Simulation summary

compound; space group; system; measured; method; volume [A^3/atom]
Sc6TaVO2; Fm-3m; -; -; r2SCAN; 17.4
Bi2Te3-type In₂Te₃; No. 166; +3% uniaxial strain along [11-20]; unstrained In2Te3 (F-43m): volume 35.18 Å³/atom (diffraction); r2SCAN+D3(BJ); 31.2
hexagonal AsInRu; No. 189; -; -; TM; 17.1
tetragonal GaSc₂Zn; No. 123; -; -; PET-OMAD-S (machine-learned potential); 18.0
tetragonal NbV₂W₅; No. 139; -; -; r2SCAN+SOC; 15.4
tetragonal AcHNaP; No. 129; -; -; HSE06; 20.8
orthorhombic In₄N₃Sb; No. 25; -; -; HSE12s; 18.8
hexagonal OSrTeZn; No. 186; -0.75% biaxial strain in the (10-10) plane; -; PBEsol; 22.6
ilmenite-type GeMgO₃; No. 148; -; volume 9.67 Å³/atom (diffraction); MACE-MPA-0+D3(BJ) (machine-learned potential); 9.9
hexagonal CuMgZn₂; No. 194; -; -; r2SCAN; 15.4
InGa4Al2P7; R3m; -; -; PET-OMat-S (machine-learned potential); 21.6
CsYMgSe3; Cmcm; -; -; PBEsol; 30.5
cubic Ge₅Sn₃; No. 215; -; -; SCAN; 27.1
ZrHfNiSi3; Amm2; -; -; MS-B86bl; 16.1
trigonal Pd₂Zn₃; No. 164; -; -; rVV10; 16.9
tetragonal AgAlSe₂; No. 115; -; AgAlSe2 (I-42d): volume 23.83 Å³/atom (diffraction); r2SCAN+D3(BJ)-ATM; 24.3
cubic Hf₂RuZn; No. 225; -; -; SevenNet-l3i5 (machine-learned potential); 17.7
beta-HgS; F-43m; -1% uniaxial strain along [001]; unstrained HgS (F-43m): volume 25.05 Å³/atom (diffraction); HSEsol; 25.1
tetragonal GePRu₂Y; No. 107; -; -; PET-OMAD-S (machine-learned potential); 16.2
wurtzite ZnO; P63mc; -1% uniaxial strain along [11-20]; unstrained ZnO (P63mc): volume 11.90 Å³/atom (293 K, diffraction); PET-OMat-S (machine-learned potential); 12.4
orthorhombic As₄Ti₃; No. 62; -; -; PET-OMat-S (machine-learned potential); 18.6
cubic AuCu₄Hf; No. 216; at 4 GPa; -; PBEsol; 13.1
monoclinic Ba₃S₈Si₂Sr; No. 5; -; -; rev-vdW-DF2; 27.8
cubic GeMg₃N; No. 221; -; -; HSE06; 15.3
tetragonal CsMgSb; No. 129; -; -; PBEsol; 35.4
B4As3P; Cm; -; -; LDA; 12.8
monoclinic N₂Ra; No. 15; -; -; PBEsol; 19.4
orthorhombic S₂Te₃Zn₅; No. 44; -; -; HSE06; 25.1
triclinic Au₂CuIn₃Ni₃Pd₃; No. 2; -; -; HSE06; 15.2
tetragonal AlLiSe₂; No. 122; -; -; r2SCAN+D3(BJ)-ATM; 22.8
tetragonal Lu₂NbO₈P; No. 111; -; -; mBEEF; 11.2
alpha-AuTi; -; -; AuTi (Pm-3m): volume 17.23 Å³/atom (diffraction); MACE-MPA-0 (machine-learned potential); 16.8